compound & space group & case & method & result & observed \\
\hline
Ga$_{5}$AsSb$_{4}$ & #119 & - & DFT-PBE & lattice constant a 4.340 Å; lattice constant c 30.50 Å; density 5.265 g/cm³; mean distance to the nearest neighbour 2.641 Å; shortest distance from Ga to its first shell of neighbours 2.563 Å; longest distance from Ga to its first shell of neighbours 2.677 Å & - \\
Ge$_{7}$Si & #156 & - & DFT-r2SCAN & lattice constant a 3.981 Å; lattice constant c 13.07 Å; density 4.965 g/cm³; mean distance to the nearest neighbour 2.436 Å & - \\
CsFeTe$_{2}$O$_{6}$ & #186 & - & PBE+U & lattice constant a 5.790 Å; lattice constant c 13.23 Å & - \\
Zr$_{2}$Fe$_{3}$Al & #194 & - & DFT-PBE & lattice constant a 5.035 Å; lattice constant c 8.149 Å & - \\
antimonselite (Sb$_{2}$Se$_{3}$) & - & - & r2SCAN+D3(BJ) & lattice constant a 12.01 Å; lattice constant b 3.986 Å; lattice constant c 11.53 Å; density 5.783 g/cm³; mean distance to the nearest neighbour 2.647 Å; shortest distance from Sb to its first shell of neighbours 2.600 Å & a = 11.781, b = 3.977, c = 11.631 Å (powder X-ray diffraction, on the paper's own axes), density 5.8 g/cm³ (orthorhombic) \\
Na$_{10}$EuPb$_{12}$ & #217 & - & PBE+U & lattice constant a 11.59 Å & - \\
HfPtSi2 & Pmc21 & -1.2% biaxial strain in the (010) plane & DFT-r2SCAN & lattice constant a 3.236 Å; lattice constant b 6.762 Å; lattice constant c 5.965 Å; density 10.93 g/cm³; mean distance to the nearest neighbour 2.537 Å; shortest distance from Pt to its first shell of neighbours 2.463 Å & - \\
Ba$_{2}$CaWO$_{6}$ & #87 & - & DFT-PBEsol & lattice constant a 5.886 Å; lattice constant c 8.429 Å; density 6.761 g/cm³; mean distance to the nearest neighbour 2.130 Å; shortest distance from O to its first shell of neighbours 1.931 Å; longest distance from O to its first shell of neighbours 1.934 Å & a = 5.936, c = 8.393 Å (powder X-ray diffraction) \\
HfSi$_{3}$O$_{8}$ & #3 & biaxial ε$_{∥}$ = +0.75%, (001) plane & DFT-PBE & lattice constant a 4.434 Å; lattice constant b 5.186 Å; lattice constant c 4.720 Å; density 5.994 g/cm³; mean distance to the nearest neighbour 1.798 Å; shortest distance from O to its first shell of neighbours 1.717 Å & - \\
Zn4SeTe3 & Pm & - & DFT-PBEsol & lattice constant a 6.913 Å; lattice constant b 4.207 Å; lattice constant c 7.279 Å; density 5.673 g/cm³; mean distance to the nearest neighbour 2.535 Å; β of the conventional cell 90.03 ° & - \\
In$_{4}$P$_{3}$As & #121 & - & DFT-r2SCAN & lattice constant a 5.955 Å; lattice constant c 11.91 Å; density 4.931 g/cm³; mean distance to the nearest neighbour 2.567 Å & - \\
Ge$_{3}$Si$_{3}$N$_{8}$ & #146 & - & DFT-PBEsol & lattice constant a 9.373 Å; lattice constant c 5.755 Å; density 4.712 g/cm³; mean distance to the nearest neighbour 1.765 Å; shortest distance from Ge to its first shell of neighbours 1.811 Å; longest distance from Ge to its first shell of neighbours 1.857 Å & - \\